TiTaVSi6 (space group P2), +1% uniaxial strain along [010] by PET-MAD-S 1.6 (machine-learned potential) => energy relative to the unstrained cell 1.398 meV/atom, uniaxial stress, positive in tension 3.404 GPa
Cd2Zn3S3Se2 (space group R3m), -3% uniaxial strain along [0001] by Stillinger-Weber (force field) => volume 22.6 Å³ per atom
KTiH3 (space group Pm-3m), on the lattice of KVH3 by GGA-PBE => mean distance to the nearest neighbour 2.104 Å, mean distance from the Ti site to its 6 nearest neighbours 1.943 Å
ordered Zr₀.₂₅Ti₀.₇₅O₂ (space group Cm), (100) in-plane biaxial strain of -1% by GGA-PBE => theoretical smallest direct gap 2.987 eV
ordered Hf₀.₅Zr₀.₂₅Ti₀.₂₅O₂ (space group P4̄m2) by rSCAN => volume 13.3 Å³ per atom
Ge₂Si₄C (space group Cm) by PET-OMAD-S (machine-learned potential) => volume 17.4 Å³ per atom
YInO₃ (space group R32) by r²SCAN (remark: without LO-TO splitting) => highest zone-center phonon 592 cm⁻¹; vs experimental value: YInO3 (P63cm): highest zone-centre phonon = 611 cm⁻¹ (powder, 295 K, Raman)
ferroelectric LiNbO3 (space group R3c) by HSE06@PBE => theoretical smallest direct gap 5.516 eV; vs experimental value: smallest direct gap = 4.12 eV (optical absorption)
Na₂AgScF₆ (space group Fm3̄m) by GGA-PBEsol => volume 16.2 Å³ per atom
Ba₃Al₂TiO₈ (space group Cm) by GGA-PBE (remark: doubtful) => hole mass (harmonic mean over directions) 3.103 m_e
GaScBN₃ (space group P3m1) by GGA-PBE (remark: doubtful: it includes the strain energy of another functional's geometry) => formation energy -0.55 eV per atom
B1 PbSe by MS2 => volume 28.7 Å³ per atom; vs experimental value: volume = 28.45 Å³/atom (120 K, diffraction)
HfTaCN (space group P4/mmm) by WC => density of states within about 0.2 eV of the Fermi level 0.309 states/eV per atom, mean Fermi velocity 9.214 10⁵ m/s
ordered WS₁.₅Se₀.₅ (space group Cm), (100) in-plane biaxial strain of +2% by PBE0 => theoretical band gap 1.87 eV
MgBeO₂ (space group P3m1) by SevenNet-0 (machine-learned potential) => bulk modulus 136 GPa
h-BN, uniaxially strained by -1.6% along [11̄00] by rVV10 => volume 9.0 Å³ per atom; vs experimental value: unstrained BN (P63/mmc): volume = 9.04 Å³/atom (diffraction)
NaNbO₂S (space group P4/mmm) by PET-OMat-S (machine-learned potential) => lowest optical phonon at the zone centre (negative if imaginary) -211.6 cm⁻¹
ordered HgS₀.₇₅Te₀.₂₅ (space group Cm) by GGA-PBE => shear modulus (Hill average) 13.05 GPa, Young's modulus (Hill average) 35.51 GPa, Poisson's ratio (Hill average) 0.361, longitudinal speed of sound in a polycrystal 2.882 km/s, transverse speed of sound in a polycrystal 1.345 km/s, elastic Debye temperature 145.9 K
PbSi₅C₆ (space group P3m1) by HSE => theoretical band gap 1.01 eV
BaFeSn2O6 (space group P4/mmm) by GGA-PBEsol => volume 13.3 Å³ per atom
CuCrO₂ (space group C2/m), (001) in-plane biaxial strain of +0.5% by GGA-PBEsol => electron effective mass 0.88 electron masses
W₂Al₃ (space group Fmmm) by GGA-PBE => lattice constant a 3.339 Å, lattice constant b 4.354 Å, lattice constant c 21.50 Å, density 9.534 g/cm³, mean distance to the nearest neighbour 2.694 Å
Na2SO (space group P31m), +1% biaxial strain in the (0001) plane by PBE0@PBE => theoretical band gap 3.12 eV
K₄AlTaCl₁₂ (space group R3̄m), (101̄0) in-plane biaxial strain of +2.4% by MACE-MPA-0 (machine-learned potential) (remark: doubtful: it relaxed to a cell whose proportions differ from the given one's by over 8%) => volume 32.0 Å³ per atom
wurtzite GaP (space group P6₃mc), +3.6% [112̄0]/[0001] shear strain by GGA-PBE => mean distance to the nearest neighbour 2.372 Å, shortest distance from P to its first shell of neighbours 2.372 Å, longest distance from P to its first shell of neighbours 2.392 Å
ordered In₀.₅Ga₀.₅N (space group P4̄m2), +3.6% [110]/[001] shear strain by PET-OMat-S (machine-learned potential) => lowest optical phonon at the zone centre (negative if imaginary) 143.5 cm⁻¹
cubic Mg₂Sn, at a pressure of 6 GPa by PBE+D3(BJ) => theoretical band gap 0.00 eV; vs experimental value: Mg2Sn (antifluorite, Fm-3m) at ambient pressure: band gap = 0.21 eV (298 K)
ZrGeO₄ (space group P4̄m2) by GW (G0W0@PBEsol) => theoretical band gap 2.23 eV
Sb₃GaSe₄Te₂, isolated sheet, isotropic in-plane strain of +6% by PET-OMAD-S+D3(BJ) (machine-learned potential) (remark: without LO-TO splitting) => highest zone-center phonon 232 cm⁻¹
AlSe, isolated sheet by PET-OMat-S (machine-learned potential) => mean in-plane Young's modulus of the sheet 30.44 N/m
ordered Ga₀.₅In₀.₅As (space group P4̄m2), lattice fixed to that of GaInP₂ by revPBE+D3(BJ) => theoretical band gap 0.61 eV; vs experimental value: Ga0.5In0.5As (alloy): band gap = 0.8 eV (polycrystal, 100 K, direct, n = 5e16 to 2.5e18 cm-3, photoconductivity)
ordered SrGa₁.₅Al₂.₅ (space group P2), -3.6% [001] uniaxial strain, lateral dimensions fixed by GGA-PBEsol => density of states within about 0.2 eV of the Fermi level 0.222 states/eV per atom, energy relative to the unstrained cell 10.91 meV/atom, uniaxial stress, positive in tension -4.657 GPa